DFT results

compound  space group  system  method  remark  result  experiment
Hf3Ge3N8  R-3m, rhombohedral  +1.5% (11-20) biaxial strain  DFT-r2SCAN  -  lattice constant c 15.57 Å; crystallographic density Dx 8.641 g/cm^3; mean NN distance 2.039 Å; smallest first-neighbour distance of hafnium 2.017 Å; longest center-to-vertex distance in the Hf coordination polyhedron 2.194 Å; strain component in the direction normal to (11-20) -1.150 %  -
BaCa3Te4  P4/mmm, tetragonal  P = 2 GPa  SevenNet-0 (machine-learned potential)  -  cell volume per atom 34.1 Å3/atom  -
Rh2PdAl  I4/mmm  -  OFR2  doubtful: it includes the strain energy of another functional's geometry  enthalpy of formation -0.42 eV atom⁻¹  -
SrAlSiP3  P21  -  DFT-r2SCAN  -  highest Gamma-point phonon wavenumber of the calculated cell 494.7 1/cm  -
SiP  R-3m, rhombohedral  -1% (0001) biaxial strain  r2SCAN+D3(BJ)  -  calculated energy gap 0.68 eV  unstrained SiP (Cmc21): band gap = 1.71 eV
LaP2O4I  P4/mmm, tetragonal  -  DFT-HSE06  -  density of electronic states g(E) within roughly 0.2 eV on either side of the Fermi level 0.194 states/eV per atom  -
CoCuIn2  Imm2, orthorhombic  -  MACE-MPA-0 (machine-learned potential)  -  enthalpy of formation 0.14 eV atom⁻¹  -
InOF  P2_1/c, monoclinic  -  rev-vdW-DF2  -  calculated energy gap 0.86 eV  -
NaAgCdGeO4  I-4, tetragonal  -  SevenNet-l3i5 (machine-learned potential)  -  elastic stiffness coefficient c44 21.24 GPa; Poisson's ratio from the Hill-averaged bulk and shear moduli 0.382; speed of sound (longitudinal, polycrystalline) 4.482 km s⁻¹; vt (polycrystal) 1.961 km s⁻¹; elastic-constant Debye temperature TD 265.5 K  -
FeCoPt2Ni4  C222, orthorhombic  -  PBEsol+DMFT  -  largest long-lived d-shell local moment in the paramagnetic state 2.665 Bohr magnetons; largest instantaneous d-shell magnetic moment 2.864 Bohr magnetons  -
ScMo5  C2/m, monoclinic  +0.75% (001) biaxial strain  DFT-r2SCAN  -  cell volume per atom 16.4 Å3/atom  -
FePt2Zn  P4/mmm  -  WC  doubtful: it includes the strain energy of another functional's geometry  enthalpy of formation -0.42 eV atom⁻¹  -
AuAlO2  Pna2_1, orthorhombic  -  SevenNet-0 (machine-learned potential)  without LO-TO splitting  highest optical phonon frequency at Γ 847 1/cm  -
MnAu5  Cmmm, orthorhombic  -  DFT-r2SCAN  -  calculated energy gap 0.00 eV  -
Ni2CuIn  P4/mmm, tetragonal  -  PET-OMAD-S (machine-learned potential)  -  B0 156 GPa  -
CsGaSbH  P3m1, trigonal  -  DFT-PBEsol  -  electron effective mass 0.06 m_e  -
Mg3Zn5S7Se  P3m1, trigonal  -  DFT-PBEsol  -  cell volume per atom 20.8 Å3/atom  -
HgP2  Pna2_1, orthorhombic  -  PET-OMAD-S (machine-learned potential)  -  enthalpy of formation 0.01 eV atom⁻¹  -
Lu2In2GaN5  R-3m, rhombohedral  -  optB88-vdW  -  enthalpy of formation -0.79 eV atom⁻¹  -
Al3N2P  P3m1  -  DFT-HSE06  -  elastic-constant Debye temperature TD 735.3 K  -
SrGeNb2O8  C2/m  -  DFT-r2SCAN  -  average Nb-site bond length (4 nearest neighbors) 1.851 Å  -
Ag4IrCu  I422  -  DFT-PBEsol  -  calculated energy gap 0.00 eV  -
Hf2WPd  P4/mmm  +1.5% uniaxial strain along [110]  PET-OMat-S (machine-learned potential)  without LO-TO splitting  highest optical phonon frequency at Γ 168 1/cm  -
Y2NiSi  Amm2, orthorhombic  cell parameters taken from Y2IrSi  DFT-r2SCAN  without LO-TO splitting  highest optical phonon frequency at Γ 299 1/cm  -